compound; space group; system; theory; result
BeSc2Te4; Pnma, orthorhombic; H interstitial (H_i); r²SCAN+rVV10, against HSE06's band edges; "EC − ED 0.83 eV; acceptor ionization energy 0.39 eV; depth of the deepest CTL from the closest band edge 0.39 eV; formation energy of H_i⁺ at the VBM 1.36 eV"
zinc metaborate (ZnB2O4); I-4, tetragonal; non-spin-polarized; r²SCAN+U; "modulus of elasticity in shear 111 GPa; elastic modulus 282 GPa"
CsKMnAs2O6; P21, monoclinic; -; r²SCAN+U; cell volume per atom 19 Å³/atom
Ti4VC4N; I4/m; -; r2SCAN; "maximum magnetic moment on an individual atom 0.66 μB; magnetization 0.00 T; absolute value of the spin polarization at EF 0.00 %; min(E_non-FM) − EFM -24 meV per magnetic atom"
Mo3NiPt2(111) surface; Cmmm, orthorhombic; -; r2SCAN; surface energy σ 2.6 J/m2
NiNb7V7AsO32; P1; -; r²SCAN+U; "modulus of elasticity in shear 98 GPa; elastic modulus 256 GPa"
KGd3O2NBr3; Fmmm, orthorhombic; -; PBEsol ΔSCF, scaled to measurement; predicted lowest Ce³⁺ 4f → 5d excitation energy 2.50 eV
Ti2Co2GeTe; I-42d; -; r2SCAN; magnetic moment 0.0 Bohr magnetons per atom
rock-salt hafnium carbide; Fm-3m, cubic; -; PBEsol; calculated E_gap 0.0 eV
FeCo4ZnSi2; P4/mmm; -; r2SCAN; "maximum magnetic moment on an individual atom 2.90 μB; magnetization 0.84 T; absolute value of the spin polarization at EF 47 %; min(E_non-FM) − EFM 24 meV per magnetic atom"
BiRhO3(130) surface; Cmcm, orthorhombic; -; r2SCAN; surface energy σ 0.9 J/m2
(COS)(CO2)5; Pc, monoclinic; O-site N (N_O); the study of a defect (r²SCAN+rVV10, along one configuration coordinate); "acceptor-related photoluminescence bandwidth (room temperature) 0.63 eV; Huang-Rhys factor of the defect 3.0"
K4Cu2Te2S; P-1; Ni on Cu's site; the study of a defect (r²SCAN, against HSE06's band edges); defect formation enthalpy at mid-gap EF under the growth conditions most favourable to the defect 0.47 eV
BeSiAsP(20-1) surface; Cc, monoclinic; -; r2SCAN; surface energy σ 1.1 J/m2
3C-silicon carbide; -; -; HSE06; magnetic moment 0.0 Bohr magnetons per atom
NiPtBi2; P-3m1, trigonal; -; r²SCAN+rVV10; cell volume per atom 21 Å³/atom
CuInGeSe4; I-4, tetragonal; -; r²SCAN+rVV10; compression modulus 40 GPa
Ca2Co17; R-3m, rhombohedral; -; r2SCAN; "maximum magnetic moment on an individual atom 2.00 μB; magnetization 1.46 T; absolute value of the spin polarization at EF 63 %; min(E_non-FM) − EFM 95 meV per magnetic atom"
CrPSe3; C2/m, monoclinic; -; r2SCAN; cell volume per atom 24 Å³/atom
(H3O)SbTe3O12; R3m, rhombohedral; -; r2SCAN; formation energy per atom -1.1 eV/atom
Zn37Mn2PtTe40; Pm, monoclinic; -; r²SCAN+rVV10; magnetic moment 0.0 Bohr magnetons per atom
Sr4Ti3GeO12(211) surface; P4/m, tetragonal; -; r2SCAN; surface energy σ 1.2 J/m2
Sc8ThGe2S8; C2; -; r2SCAN; compression modulus 86 GPa
Sr2Au2O7; Imma, orthorhombic; -; r2SCAN; "ρ_calc 7.64 g/cm^3; energy relative to competing phases 200 meV per atom; cohesive energy 3.92 eV/atom"